formula, symmetry, functional, result, observed
Tl2AgCuTe2, P4/nmm, r2SCAN+rVV10, mean atomic volume 27.3 A^3/atom, -
RbMn₂SbS, "I4mm, no. 107", a study of an altermagnet's splitting in HSE06 (with r2SCAN's k-mesh correction), mean altermagnetic spin-splitting energy calculated with the HSE06 hybrid functional 0.248 eV, -
antifluorite Li₂O, -, DFT (r2SCAN), mean atomic volume 8.0 A^3/atom, volume 8.26 Å³/atom (diffraction)
Na₂PdH₄, "I4/mmm, no. 139", hybrid DFT (HSE06), calculated min. direct gap 3.46 eV, -